Calculated properties

When NbCr3N4 (#123) (lattice parameters set to Ti3NbN4 values) is calculated with DFT (PBEsol), the net moment is 0.94 μB per atom.
We ran DFT (PBE) on ScAg4 (I4/m) (at 8 GPa) and found that its density of states at the Fermi level is 0.332 states/eV per atom.
When Mg2CoBiO6 (Cmcm) is calculated with PBE+U, the net moment is 0.00 μB per atom.
When ZnI2O6 (P21) (-0.75% biaxial strain in the (001) plane) is calculated with DFT (r2SCAN), the volume is 14.6 Å³ per atom.
When KInSe2 (I-42d) (-2% biaxial strain in the (001) plane) is calculated with HSE06@PBE, the theoretical band gap is 2.27 eV. As measured, KInSe2 (C2/c) has a band gap of 2.71 eV (film, UV/visible spectroscopy).
When a sheet of Ga2SeS (+2% biaxial strain in its plane) is calculated with PET-OMat-S (machine-learned potential), the lowest optical phonon at the zone centre (negative if imaginary) is 61.17 cm⁻¹.
We ran MACE-MPA-0 (machine-learned potential) on HgSiSb2 (#160) (under 1.5 GPa pressure) and found that its volume is 31.3 Å³ per atom.
We ran DFT (r2SCAN) on PtCuAl4 (P4/mmm) and found that its density of states within about 0.2 eV of the Fermi level is 0.336 states/eV per atom.
When Si2CGe (#8) is calculated with DFT (r2SCAN), the density of states within about 0.2 eV of the Fermi level is 0.101 states/eV per atom.
When chalcopyrite GaCuSe2 is calculated with DFT (PBE), the theoretical smallest direct gap is 0.219 eV. In the lab, it shows a band gap of 1.65 eV (optical absorption).
When Hf2S3Se (#156) (under 8 GPa pressure) is calculated with PBE+D3(BJ), the change in volume is -12.76 %.
We ran WC on Ti3HfN2 (#31) (-1.2% equibiaxial strain in (001)) and found that its theoretical band gap is 0.00 eV.